* AgTaSe3 (space group Cmcm): PET-OMat-S (machine-learned potential) (remark: without LO-TO splitting) highest Γ-point phonon frequency 226 cm-1
* MgAl5 (space group P-62m), using the MgGa5 cell parameters: DFT-PBEsol (remark: doubtful) DOS within ~0.2 eV of E_F 0.430 states/eV per atom, direction-averaged ω_p 10.36 eV, ω_p (basal plane) 10.28 eV
* CsNaPH (space group P3m1): DFT (LDA) cell volume per atom 24.7 A^3/atom
* Ir5RhSi4 (space group C2/m), ε_biax = +3.6% in the (001) plane, all other strains zero: DFT-r2SCAN mean nearest-neighbour (NN) spacing 2.453 angstrom, shortest bond length from Ir to its first coordination sphere 2.417 angstrom, maximum first-shell bond length around iridium 3.058 angstrom
* Ti4Mn (space group I4/m), using the Ti4Mo cell parameters: DFT-PBEsol DOS within ~0.2 eV of E_F 1.457 states/eV per atom
* ScVO2Br2 (space group Pmm2): r²SCAN+D3(BJ)-ATM cell volume per atom 19.2 A^3/atom
* RhAl3 (space group Pm-3m): DFT (LDA) DOS within ~0.2 eV of E_F 0.297 states/eV per atom, average Fermi velocity 6.497 10⁵ m/s
* post-perovskite calcium stannate: r²SCAN+D3(BJ)-ATM cell volume per atom 12.1 A^3/atom; vs experiment: CaSnO3 (Pm-3m): volume 10.97 Å³/atom (diffraction)
* HfVAl (space group P4/nmm): DFT-PBEsol DOS within ~0.2 eV of E_F 0.882 states/eV per atom, direction-averaged ω_p 4.276 eV, ω_p (basal plane) 4.593 eV, bare c-axis plasma frequency ω_p,c 3.558 eV, directionally averaged resistivity–mean free path product 10.43 10⁻¹⁶ Ω m², resistivity–mean free path product in the basal plane 8.838 10⁻¹⁶ Ω m²
* Ag4RhNi (space group I422): DFT-r2SCAN ΔH_f 0.29 eV/atom
* GaBAs2 (space group R3m), -0.5% (10-10) biaxial strain: WC calculated bandgap 0.29 eV
* Nb2MoRu4Ag (space group P4/mmm): DFT (LDA) cell volume per atom 14.8 A^3/atom
* SmNi2P2 (space group Fmmm), +2% (001) biaxial strain: SevenNet-l3i5 (machine-learned potential) cell volume per atom 14.8 A^3/atom
* Y4InGaN6 (space group P2/m): DFT-PBEsol K_0 174 GPa
* ZnHfO3 (space group R3c), -0.75% uniaxial strain along [1-100]: DFT-PBEsol (remark: without LO-TO splitting) highest Γ-point phonon frequency 747 cm-1
* CoIr3Sb4Te4 (space group R3): DFT-HSE06 lattice parameter a 8.996 angstrom, lattice parameter c 11.04 angstrom, volumetric mass density 10.51 g/cm^3, mean nearest-neighbour (NN) spacing 2.608 angstrom, shortest bond length from Te to its first coordination sphere 2.594 angstrom, maximum first-shell bond length around tellurium 2.800 angstrom
* ScTiZr6Cu4 (space group I4mm), -1.2% (001) biaxial strain: DFT-PBEsol cell volume per atom 18.0 A^3/atom
* half-Heusler lithium zinc arsenide: DFT-PBEsol (remark: without LO-TO splitting) highest Γ-point phonon frequency 332 cm-1
* AlB3As4 (space group R3m): DFT-PBEsol K_0 109 GPa
* InAl2GaAs2Sb2 (space group Pm), -0.75% (010) biaxial strain: DFT-PBEsol (remark: doubtful: the gap is so narrow that the bands may be crossed or inverted) calculated bandgap 0.12 eV
* PbSi4C (space group Imm2), -3.6% uniaxial strain along [010], other dimensions held: HISS DOS within ~0.2 eV of E_F 0.215 states/eV per atom, σ_uniaxial (tensile > 0) -6.466 GPa
* In4AlP5 (space group R3m): DFT (LDA) electron effective mass 0.06 m0
* LiCu2SbS4 (space group I-42m): r²SCAN+SOC direction-averaged hole mass m_h (harmonic mean) 0.389 m0
* YInGa2N4 (space group P3m1): PET-OMat-S (machine-learned potential) cell volume per atom 14.5 A^3/atom